DFT results

crystal & space group & system & experiment & method & remark & highest zone-center phonon frequency [cm⁻¹] \\
\hline
Ga3AlAs4 & Pmm2 & +2% biaxial strain in the (100) plane, other dimensions held & - & GFN1-xTB (tight binding) & without LO-TO splitting & 306 \\
NaCl-type yttrium monoarsenide & - & - & - & r²SCAN & without LO-TO splitting & 177 \\
BaO (baria) & P6₃/mmc, No. 194 & - & BaO (Fm-3m): highest zone-centre phonon = 146 cm⁻¹ (infrared TO mode) & GGA-PBE & without LO-TO splitting & 241 \\
alpha-silver orthovanadate & - & - & highest zone-centre phonon = 822 cm⁻¹ (powder, 295 K, Raman spectroscopy) & GGA-PBEsol & without LO-TO splitting & 808 \\
K₂NiO₂ & I4/mmm, No. 139 & -3.6% biaxial strain in the (001) plane, other dimensions held & - & GGA-PBEsol & without LO-TO splitting & 837 \\
AsCdCs₄P & R3m, No. 160 & - & - & PET-OMat-S+D3(BJ) (machine-learned potential) & without LO-TO splitting & 325 \\
Ge₄SeTe₃ & P4/mmm, No. 123 & - & - & MACE-MPA-0 (machine-learned potential) & without LO-TO splitting & 156 \\
rock salt scandium(III) nitride & - & - & ScN (Fm-3m): highest zone-centre phonon = 340.7 cm⁻¹ (film, spectroscopic ellipsometry) & GGA-PBEsol & without LO-TO splitting & 304 \\
Ag2Hg & P6/mmm & on the lattice of Ag2Bi & - & PBE+D3(BJ) & without LO-TO splitting & 123 \\
L12 MnPt₃ & - & at 1.5 GPa & - & r²SCAN & without LO-TO splitting & 209 \\
Na₆OS₅ & P3, No. 143 & - & - & GGA-PBEsol & without LO-TO splitting & 663 \\
AgAlSSe & R3m & -3% biaxial strain in the (0001) plane & - & GGA-PBEsol & without LO-TO splitting & 533 \\